Calculated properties

PBE run on orthorhombic iron monoboride(001) surface [Cmcm], 5.9 Å film finished: work function = 4.96 eV [experimental value: FeB (Pnma): work function 3.6 eV]
r2SCAN run on MoReS2Te2 [Imm2], P substituting for S (next to 1 Mo and 2 Re), 25% P finished: N(E) within ~0.4 eV of EF = 0.509 states/eV per atom
PBEsol run on CrTiN2 [P4/mmm], Co substituting for Cr, 1 in 8 finished: ΔE_sub = 1.36 eV
revTPSS run on orthorhombic tantalum(V) oxide(010) surface [Pmmn], 13.1 Å film (remark: doubtful: it includes the strain energy of another functional's geometry) finished: surface energy = 0.74 J m-2
PBEsol run on Na2MgCl4 [Pbam], (100) surface, 17.2 Å film finished: IP = 6.73 eV
PBEsol run on monoclinic ZnCd3Sn2O8 [Pm] finished: mass density = 7.470 g/cm^3, average nearest-neighbor distance = 2.106 Å, cell parameter a = 5.449 Å, unit cell dimension b = 3.164 Å, lattice constant c = 9.904 Å, cell angle beta (conventional cell) = 90.15 degrees
PBE+D3(BJ) run on γ-indium(II) selenide, freestanding sheet, 3 layers finished: IP = 5.47 eV
LAK run on monoclinic Nb5Te2S2 [C2/m] (remark: doubtful: it includes the strain energy of another functional's geometry) finished: heat of formation = -0.60 eV per atom
PBE+SOC run on ordered W0.6Mo0.4, thin film exposing the (100) face, about 13 Å thick ({211} on the underlying cubic axes), with Ta for the outermost W finished: N(E) within ~0.2 eV of EF = 0.719 states/eV per atom
PBEsol run on monoclinic LiAgCO3 [P21] finished: electron effective mass m* = 0.96 m_e
PBEsol run on orthorhombic In2GaAlAs4 [Pmm2] finished: average volume per atom = 25.4 Å3/atom
r2SCAN run on rhombohedral InBP2(11-20) surface [R3m], 5.4 Å film finished: average nearest-neighbor distance = 2.074 Å, film thickness measured between the outermost atomic centers = 4.344 Å, minimum distance between any two atoms = 1.903 Å
LDA run on rhombohedral ordered HgS0.6Se0.4(11-20) surface [R3m], 4.2 Å film finished: electron affinity = 4.17 eV
LDA run on PbSiGe2 [P3m1], (11-20) surface, 8.3 Å film finished: electron affinity = 4.44 eV
SevenNet-l3i5 (machine-learned potential) run on monoclinic HfVPt5NiSi8 [Pm] finished: compression modulus = 159 GPa
PBE run on orthorhombic SrPbZrTiO6 [Pmm2] finished: mass density = 6.333 g/cm^3, average nearest-neighbor distance = 2.068 Å, cell parameter a = 5.681 Å, unit cell dimension b = 5.705 Å, lattice constant c = 4.287 Å, average bond length from Ti to its 5 closest atoms = 1.938 Å
r2SCAN run on ThCr2Si2-type BaRu2As2(101) surface [I4/mmm], 7.8 Å film (remark: doubtful: it includes the strain energy of another functional's geometry) finished: surface energy = 1.34 J m-2
revPBE run on tetragonal Na2BrF [P4/mmm] (remark: doubtful) finished: hole effective mass (harmonic mean over directions) = 2.433 m_e
RPBE run on orthorhombic ordered Ta0.25Nb0.75O2(010) surface [Cmmm], 3.5 Å film finished: N(E) within ~0.2 eV of EF = 0.574 states/eV per atom
optB88-vdW run on tetragonal IrPt3 [P4/mmm] finished: N(E) within ~0.2 eV of EF = 1.678 states/eV per atom
LDA run on cubic titanium(IV) pyrophosphate [Pa-3], germanium dopant on a phosphorus site, 1 in 8 (remark: doubtful: it includes the strain energy of another functional's geometry) finished: ΔE_sub = 4.42 eV
LDA run on monoclinic ordered Ga0.75Al0.25N [Cm] finished: average bond length from Ga to its 4 closest atoms = 1.930 Å
HSEsol run on HgZnTe2 [P3m1], (11-20) surface, 4.5 Å film finished: calculated smallest valence-to-conduction band gap at the same k-point = 2.717 eV
LDA run on D019 WIr3 (remark: doubtful: it includes the strain energy of another functional's geometry) finished: heat of formation = -0.35 eV per atom
PET-OMAD-S (machine-learned potential) run on tetragonal lithium nickelate [I41/amd] finished: average volume per atom = 8.0 Å3/atom
MACE-MPA-0 (machine-learned potential) run on tetragonal silver indium ditelluride [P-4m2] finished: average volume per atom = 35.1 Å3/atom [experimental value: AgInTe2 (I-42d): volume 33.02 Å³/atom (diffraction)]
LDA run on trigonal NiCuAl3(11-20) surface [P3m1], 8.1 Å film finished: work function = 4.76 eV
PBE run on beta-molybdenum diboride [R-3m], neutral oxygen interstitial, 24-atom cell finished: N(E) within ~0.4 eV of EF = 0.226 states/eV per atom
PBE+D3(BJ) run on rhombohedral GaAlO3(11-20) surface [R3c], 4.9 Å film finished: calculated smallest valence-to-conduction band gap at the same k-point = 2.054 eV [experimental value: GaAlO3 (alloy, R-3c): band gap 6.45 eV (film, XPS energy-loss onset)]
LDA run on orthorhombic Ta2TiC3(001) surface [Immm], 18.7 Å film finished: N(E) within ~0.2 eV of EF = 0.340 states/eV per atom
PBEsol run on epsilon-dititanium nitride(001) surface [P42/mnm], 4.5 Å film finished: work function = 3.53 eV
PBEsol run on ZrTiN2 [P4/mmm], (110) surface, 11.1 Å film finished: N(E) within ~0.2 eV of EF = 0.420 states/eV per atom